{"compound": "ordered Ge0.2Si0.8", "space_group": "#160", "system": "+2% uniaxial strain along [0001]", "method": "PW91", "computed Eg^dir [eV]": 1.305}
{"compound": "LiReSbBi", "space_group": "I4/mmm", "method": "MACE-MPA-0 (machine-learned potential)", "volume per atom [Å3/atom]": 22.3}
{"compound": "WSSe", "space_group": "#8", "experiment": "WSSe (P3m1): optical gap 1.89 eV (film, 1 layer, 4 K, reflectance contrast and photoluminescence)", "method": "GLLB-SC", "computed electronic band gap [eV]": 1.28}
{"compound": "AgSbAsI", "space_group": "#26", "method": "GGA-PBE", "ΔHf [eV per atom]": 0.18}
{"compound": "ordered Si0.25Ge0.75", "space_group": "#187", "system": "-1% uniaxial strain along [1-100]", "method": "Tersoff (force field)", "E(ε) − E(0) [meV atom⁻¹]": 0.996, "uniaxial stress σ (positive in tension) [GPa]": -1.449}
{"compound": "TiSe2", "space_group": "#194", "system": "at 2 GPa", "experiment": "TiSe2 (1T, normal state (1x1x1), P-3m1) at ambient pressure: band gap 0.08 eV (300 K, ARPES)", "method": "optB88-vdW", "computed electronic band gap [eV]": 0.00}
{"compound": "Co2MoB4", "space_group": "#71", "system": "+3% biaxial strain in the (010) plane, other dimensions held", "method": "GGA-PBEsol", "computed electronic band gap [eV]": 0.00}
{"compound": "ordered Hf0.5Zr0.5GeO4", "space_group": "#82", "system": "+2% biaxial strain in the (001) plane", "method": "GGA-PBE", "average in-plane normal stress (+ tensile, − compressive) [GPa]": 8.353}
{"compound": "SnC", "space_group": "#186", "method": "HSE06@PBE", "computed electronic band gap [eV]": 1.53}
{"compound": "Sb2Se3", "system": "2D slab, +2% biaxial strain in its plane", "method": "GGA-PBEsol", "me* [m_0]": 0.12}
{"compound": "MoCrN2", "space_group": "#8", "method": "MACE-MPA-0 (machine-learned potential)", "ΔHf [eV per atom]": -0.40}
{"compound": "PtNiSi", "space_group": "F-43m", "method": "GGA-PBE", "density of states within about 0.2 eV of the Fermi energy [states/eV per atom]": 0.547, "Fermi velocity averaged over the Fermi surface [10⁵ m/s]": 5.403}
{"compound": "fluorite-type Al2Pt", "experiment": "density 7.963 g/cm³ (X-ray), a = 5.922 Å (cubic)", "method": "GGA-PBE", "crystal density [g/cc]": 7.843, "average nearest-neighbor distance [Å]": 2.578, "lattice constant a [Å]": 5.953, "mean bond length between the Al site and its 4 nearest neighbours [Å]": 2.578}
{"compound": "AgLi3Cl3Br", "space_group": "#107", "system": "+2% uniaxial strain along [110]", "method": "GGA-PBE", "total (electronic + ionic) dielectric constant": 16.8}
{"compound": "In3Ga2AlP6", "space_group": "Cm", "method": "GGA-PBEsol", "ΔHf [eV per atom]": -0.31}
{"compound": "Hf3Mo2N5", "space_group": "Immm", "method": "SevenNet-l3i5 (machine-learned potential)", "remark": "without LO-TO splitting", "maximum zone-center phonon frequency (no LO-TO splitting) [cm-1]": 570}
{"compound": "wurtzite AlSb", "method": "GGA-PBE", "remark": "doubtful: it includes the strain energy of another functional's geometry", "energy relative to zinc blende [meV atom⁻¹]": 6.62}
{"compound": "PtAsF", "system": "2D slab, +3% uniaxial strain in its plane, at right angles to a shortest lattice vector", "method": "LDA", "E(ε) − E(0) [meV atom⁻¹]": 3.934, "σ2D (uniaxial, tensile positive) [N/m]": 1.287}
{"compound": "ordered Ge0.5Si0.5O2", "space_group": "#82", "system": "-1.2% biaxial strain in the (110) plane", "method": "r²SCAN", "volume per atom [Å3/atom]": 15.1}
{"compound": "In2Pt", "space_group": "#225", "system": "at 1 GPa", "experiment": "In2Pt (Fm-3m) at ambient pressure: volume 21.37 Å³/atom (diffraction)", "method": "GGA-PBEsol", "volume per atom [Å3/atom]": 21.4}
{"compound": "ordered Zr0.25Ti0.75Si0.5Ge0.5", "space_group": "#6", "system": "-0.8% biaxial strain in the (010) plane", "method": "LDA", "density of states within about 0.2 eV of the Fermi energy [states/eV per atom]": 0.422}
{"compound": "Ga2TaScAs2", "space_group": "#22", "method": "r²SCAN", "remark": "doubtful: it includes the strain energy of another functional's geometry", "ΔHf [eV per atom]": -0.42}
{"compound": "CaFeOS", "space_group": "Cmcm", "experiment": "CaFeOS (P63mc): volume 17.29 Å³/atom (293 K, diffraction)", "method": "MACE-MPA-0 (machine-learned potential)", "volume per atom [Å3/atom]": 16.9}
{"compound": "TiNbSr2O6", "space_group": "#123", "system": "+4.5% shear strain between [110] and [001]", "method": "LDA", "density of states within about 0.2 eV of the Fermi energy [states/eV per atom]": 0.182, "E(ε) − E(0) [meV atom⁻¹]": 6.780, "shear stress [GPa]": 3.999}